{"compound": "tetragonal VNb₂GeSi₅", "space_group": "I4mm", "method": "PBE", "cell volume per atom [Å^3/atom]": 14.5}
{"compound": "orthorhombic LiSrVO₄", "space_group": "Cmcm", "method": "PBE+U", "cell volume per atom [Å^3/atom]": 14.8}
{"compound": "Zn2SSe", "space_group": "P3m1", "system": "-1.5% biaxial strain in the (0001) plane", "method": "Stillinger-Weber (force field)", "cell volume per atom [Å^3/atom]": 21.0}
{"compound": "2H-Si₀.₅Ge₀.₅", "method": "PET-OMAD-S (machine-learned potential)", "cell volume per atom [Å^3/atom]": 21.2}
{"compound": "rhombohedral MnFe₂Ge", "space_group": "R3̄m", "system": "+1.5% biaxial strain parallel to (0001)", "method": "SevenNet-0 (machine-learned potential)", "cell volume per atom [Å^3/atom]": 11.8}
{"compound": "SnTiS4", "space_group": "P3m1", "method": "r²SCAN+D3(BJ)", "cell volume per atom [Å^3/atom]": 21.3}
{"compound": "orthorhombic Ba₂TiSnO₆", "space_group": "Pmm2", "method": "PBEsol", "cell volume per atom [Å^3/atom]": 13.4}
{"compound": "tetragonal ordered Hf₀.₂₅Zr₀.₇₅S₂", "space_group": "P4/mmm", "method": "MACE-MPA-0 (machine-learned potential)", "cell volume per atom [Å^3/atom]": 20.4}
{"compound": "monoclinic ZrTi₂NbSi₈", "space_group": "Pm", "system": "-1% uniaxial deformation along [100]", "method": "PET-OMAD-S (machine-learned potential)", "cell volume per atom [Å^3/atom]": 14.6}
{"compound": "orthorhombic ZrO₂", "space_group": "Pbcn", "method": "PBEsol", "cell volume per atom [Å^3/atom]": 12.6, "measured": "ZrO2 (P21/c): volume 11.88 Å³/atom (diffraction)"}
{"compound": "hexagonal BaCl₂", "system": "-1.5% uniaxial deformation along [112̄0]", "method": "PBEsol", "cell volume per atom [Å^3/atom]": 27.9, "measured": "unstrained BaCl2 (Fm-3m): volume 32.95 Å³/atom (diffraction)"}
{"compound": "Zr₂InC MAX phase", "system": "+3% biaxial strain parallel to (0001)", "method": "MACE-MPA-0 (machine-learned potential)", "cell volume per atom [Å^3/atom]": 19.1}
{"compound": "rhombohedral ordered Ge₀.₁₂₅Si₀.₈₇₅", "space_group": "R3m", "system": "-1% biaxial strain parallel to (0001)", "method": "CHGNet 0.3.0 (machine-learned potential)", "cell volume per atom [Å^3/atom]": 20.5}
{"compound": "tetragonal SrY₂Si₂", "space_group": "P4mm", "method": "PBE", "cell volume per atom [Å^3/atom]": 36.9}
{"compound": "orthorhombic CdFeO₂", "space_group": "Pmmm", "method": "PBE", "cell volume per atom [Å^3/atom]": 12.1}
{"compound": "rhombohedral LiAlF₄", "space_group": "R3̄m", "method": "PET-MAD-S 1.6+D3(BJ) (machine-learned potential)", "cell volume per atom [Å^3/atom]": 9.4}
{"compound": "cubic KLaZr₂O₆", "space_group": "Fm3̄m", "method": "AM05", "cell volume per atom [Å^3/atom]": 14.1}
{"compound": "monoclinic InGaO₃", "space_group": "Cm", "method": "MACE-MPA-0 (machine-learned potential)", "cell volume per atom [Å^3/atom]": 12.5, "measured": "InGaO3 (P63/mmc): volume 11.42 Å³/atom (diffraction)"}
{"compound": "monoclinic ordered Ge₀.₃₇₅Si₀.₆₂₅", "space_group": "Cm", "system": "-0.75% uniaxial deformation along [100]", "method": "GFN1-xTB (tight binding)", "cell volume per atom [Å^3/atom]": 22.7}
{"compound": "orthorhombic Ca₃ZnF₈", "space_group": "Cmmm", "method": "PBE", "cell volume per atom [Å^3/atom]": 13.2}
{"compound": "monoclinic Mg₃Ni₃VO₈", "space_group": "C2/m", "method": "PBE+U", "cell volume per atom [Å^3/atom]": 10.1}
{"compound": "orthorhombic TaW₂O₈", "space_group": "Amm2", "system": "-0.8% uniaxial deformation along [010]", "method": "PBEsol", "cell volume per atom [Å^3/atom]": 11.6}
{"compound": "orthorhombic PSbO₄", "space_group": "Cmmm", "method": "SevenNet-0 (machine-learned potential)", "cell volume per atom [Å^3/atom]": 11.1}
{"compound": "LaCrNi2Tl6", "space_group": "Pmmn", "method": "PBE", "cell volume per atom [Å^3/atom]": 23.2}
{"compound": "trigonal HfTiPtSe₆", "space_group": "P3m1", "method": "PBE+D3(BJ)", "cell volume per atom [Å^3/atom]": 21.9}
{"compound": "hexagonal ordered In₀.₅Ga₀.₅S", "space_group": "P6̄m2", "system": "-1% biaxial strain parallel to (0001)", "method": "PBE+D3(BJ)", "cell volume per atom [Å^3/atom]": 23.5}
{"compound": "rhombohedral LiVO₂", "space_group": "R3m", "method": "PBE", "remark": "doubtful", "cell volume per atom [Å^3/atom]": 8.7}
{"compound": "HfTaC2", "space_group": "R-3m", "system": "+2.4% uniaxial strain along [1-100]", "method": "PBE", "cell volume per atom [Å^3/atom]": 12.0}
{"compound": "hexagonal PNbC₂", "space_group": "P6₃mc", "system": "under 1 GPa pressure", "method": "PBE+D3(BJ)", "cell volume per atom [Å^3/atom]": 11.4}
{"compound": "trigonal ordered Ge₀.₂₅Si₀.₇₅O₂", "space_group": "P3", "system": "-1.6% uniaxial deformation along [0001]", "method": "MACE-MPA-0 (machine-learned potential)", "cell volume per atom [Å^3/atom]": 16.7}
{"compound": "ZrTiSe4", "space_group": "P-3m1", "method": "PBE+D3(BJ)", "cell volume per atom [Å^3/atom]": 22.3, "measured": "ZrTiSe4 (P2/m): volume 23.13 Å³/atom (diffraction)"}
{"compound": "rhombohedral NiAgCu₄", "space_group": "R3̄m", "method": "PBEsol", "cell volume per atom [Å^3/atom]": 14.5}